cubic Nb₃Sn (space group Pm3̄m) by PET-OMAD-S (machine-learned potential) → energy of formation -0.10 eV/atom; vs experimental value: NbSn0.3333 (alloy, Pm-3n): formation enthalpy -21.59 kJ/mol (298 K, Knudsen effusion mass spectrometry at high temperature)
tetragonal CoNiCu (space group I4mm) by SCAN (remark: doubtful: it includes the strain energy of another functional's geometry) → energy of formation 0.06 eV/atom
tetragonal TiVO₄ (space group I4̄m2) by LDA (remark: doubtful: it includes the strain energy of another functional's geometry) → energy of formation -3.11 eV/atom
tetragonal Pt₅InAs (space group P4/mmm) by r²SCAN → energy of formation -0.41 eV/atom
orthorhombic InB₃P₄ (space group Amm2) by r²SCAN (remark: doubtful: it includes the strain energy of another functional's geometry) → energy of formation 0.38 eV/atom
orthorhombic FeCoNi (space group Pmm2) by GGA-PBEsol → energy of formation -0.03 eV/atom
rhombohedral Ag₃PS₃ (space group R3c) by GGA-PBEsol → energy of formation -0.10 eV/atom
orthorhombic CsGeVO₄ (space group Pnma) by PBE+U → energy of formation -2.24 eV/atom
tetragonal InAlAsSb (space group P4̄m2) by TPSS → energy of formation -0.18 eV/atom
Al4TeSeS2 (space group P3m1) by PBE+D3(BJ) → energy of formation -0.64 eV/atom
GeSiO4 (space group P21) by r²SCAN+D3(BJ) (remark: doubtful: it includes the strain energy of another functional's geometry) → energy of formation -2.39 eV/atom
cubic Eu₃Ru₆Al₂ (space group Im3̄m) by PBE+U → energy of formation 0.03 eV/atom
Sn7SSe3Te3 (space group Cm) by PET-OMat-S (machine-learned potential) → energy of formation -0.36 eV/atom
orthorhombic Au₃Ag₃In₂ (space group Pmm2) by PET-MAD-S 1.6 (machine-learned potential) → energy of formation -0.02 eV/atom
orthorhombic TiVSi₄ (space group F222) by r²SCAN (remark: doubtful: it includes the strain energy of another functional's geometry) → energy of formation -0.47 eV/atom
monoclinic Ta₂W₂MoN₅ (space group C2) by GGA-PBE (remark: doubtful: it includes the strain energy of another functional's geometry) → energy of formation -0.56 eV/atom